First-principles data

We ran HISS on TiNb2CoIr2Al6 (space group Cmmm, No. 65) and found that its computed E_gap is 0.00 eV.
When Sr2AgAuO4 (space group C2/m, No. 12) is calculated with PBEsol+D3(BJ), the computed E_gap is 0.71 eV.
When InGaN2 (space group I-42d, No. 122) is calculated with evGW0@r²SCAN, the computed E_gap is 1.21 eV. In experiments on In0.5Ga0.5N (alloy, wurtzite, P63mc), the band gap is 1.75 eV (film, 295 K, optical absorption).
We ran HSE06+D3 on HfS3 (space group P21/m) (+4.5% uniaxial strain along [010]) and found that its computed E_gap is 2.16 eV. Experimentally, unstrained HfS3 (monoclinic P2_1/m, P21/m) has a band gap of 2.45 eV (single crystal, UV-VIS absorption).
When Heusler TaRu2Al (space group Fm-3m) is calculated with hybrid DFT (HSE06) (remark: doubtful), the computed E_gap is 0.44 eV.
When CoNi2IrAl4 (space group Pmmm) is calculated with SOGGA, the computed E_gap is 0.00 eV.
We ran hybrid DFT (HSE06) on CaCdRuZn3 (space group R3m, No. 160) and found that its computed E_gap is 0.00 eV.
When K2SiH6 (space group P-3m1) is calculated with WC, the computed E_gap is 1.57 eV.
When Cs3RbSr2Ca2As4 (space group Fmm2) is calculated with GW (G0W0@r²SCAN), the computed E_gap is 2.11 eV.
We ran MS2 on InAl4BSb6 (space group P3m1, No. 156) and found that its computed E_gap is 0.00 eV.
We ran HSEsol on CsRbGeBr4 (space group I4mm, No. 107) ((110) in-plane biaxial strain of +2%, no out-of-plane cell relaxation) and found that its computed E_gap is 1.77 eV.
We ran hybrid DFT (HSE06) on stannite Cu2ZnSiTe4 (space group I-42m) (-2.4% biaxial strain in the (100) plane) and found that its computed E_gap is 1.04 eV. In experiments on unstrained Cu2ZnSiTe4 (tetragonal, I-42m), the band gap is 1.47 eV.